Simulation summary

When Nb (Im-3m) is measured, the band gap is 0 eV (a metal, no gap). According to PBEsol+DMFT, hcp Nb (P63/mmc) has a theoretical electronic band gap of 0.0 eV.
According to WC, NiCoHfSi3 (R3m) (+1.5% (0001) biaxial strain) has a theoretical electronic band gap of 0.0 eV.
At the HSE06+D3(BJ) level, C10H2F4O2S (P-1) shows a theoretical electronic band gap of 4.2 eV.
According to HSE06, TlZnN3O6 (R3) has a theoretical electronic band gap of 3.9 eV.
Measurements on WSSe (P3m1) find an optical gap of 1.84 eV (film, 1 layer, photoluminescence band centre). According to r2SCAN+D3(BJ), WSSe (P-6m2) (-0.5% biaxial strain in the (0001) plane) has a theoretical electronic band gap of 1.0 eV.
According to r²SCAN, Ba2AgCu4Sb3 (P-4m2) has a theoretical electronic band gap of 0.0 eV.
At the HSE03 level, Ir2VTiY (I-4m2) shows a theoretical electronic band gap of 0.0 eV.
According to HSE12s, Rh2Cr (I4/mmm) has a theoretical electronic band gap of 0.0 eV.
At the r2SCAN+D3(BJ) level, C6H14Cl4CoN2 (P2_1/c) shows a theoretical electronic band gap of 2.2 eV.
At the vdW-DF-C09 level, Al5Pt2Ir3 (P4/mmm) (-2% (001) biaxial strain) shows a theoretical electronic band gap of 0.0 eV.
At the r2SCAN+rVV10 level, GaAu2LaO4 (C2/m) (lattice fixed to that of LaAu2AlO4) shows a theoretical electronic band gap of 1.3 eV.
According to GW (G0W0 from PBE), Al2Ga4P3As3 (Pm) has a theoretical electronic band gap of 1.7 eV.
According to HSE06, Li5NBr2 (Immm) has a theoretical electronic band gap of 3.4 eV.
At the HSE06 level, Ag3TlGa2Se6 (I-4) shows a theoretical electronic band gap of 0.9 eV.
According to HSE06+D3, ZrAs2O6F2 (P-3m1) ([0001] axis strained uniaxially by +2.4%) has a theoretical electronic band gap of 5.9 eV.
At the HSE06 level, AgYSe2 (C2/m) (-3% (100) biaxial strain) shows a theoretical electronic band gap of 2.3 eV.
According to HSE06, Ni2Ru4Lu5Y (I4/mmm) (under 3 GPa) has a theoretical electronic band gap of 0.0 eV.
According to HISS, InGa2BSb4 (R3m) (at 1 GPa) has a theoretical electronic band gap of 0.0 eV.
At the HSE06 level, NbZnAgO4 (I-4) (lattice fixed to that of AgZnVO4) shows a theoretical electronic band gap of 3.6 eV.
At the LDA level, Bi2SbGaS6 (R3m) (at 6 GPa) shows a theoretical electronic band gap of 0.0 eV.
Measurements on unstrained GaSe (R3m) find a band gap of 2.0 eV. According to r2SCAN+D3(BJ), γ-GaSe (R3m) (uniaxial ε_[1-100] = +2.4%, ε_⊥ = 0) has a theoretical electronic band gap of 1.2 eV.
At the PBEsol level, Ir3RuO8 (Immm) (-3% biaxial strain in (100), no Poisson relaxation) shows a theoretical electronic band gap of 0.0 eV.
According to HISS, C16H16N2Te4 (P-1) has a theoretical electronic band gap of 1.2 eV.
At the LDA level, TaLiS3 (R3c) shows a theoretical electronic band gap of 0.5 eV.
At the PBEsol level, MnPtNi2 (P4/mmm) (at 2.5 GPa) shows a theoretical electronic band gap of 0.0 eV.
At the B3PW91 level, Ta2SrBa3O9 (P6_3/m) (under 9 GPa) shows a theoretical electronic band gap of 6.0 eV.
At the LDA+SOC level, Mn2YB2 (I4/mmm) shows a theoretical electronic band gap of 0.0 eV.
At the MGGAC level, MAX-phase InZr2N ([0001] axis strained uniaxially by -0.5%) shows a theoretical electronic band gap of 0.0 eV.
At the PBEsol level, OsBa2As2 (I4/mmm) shows a theoretical electronic band gap of 0.0 eV.
At the WC level, Nb4InAlC2 (P-6m2) (on the lattice of V4InAlC2) shows a theoretical electronic band gap of 0.0 eV.
At the SG4 level, Mo10Si6C (P-31m) shows a theoretical electronic band gap of 0.0 eV.
According to r²SCAN, Cd2Pb4Te5Se (C2/m) (-1% (001) biaxial strain) has a theoretical electronic band gap of 0.2 eV.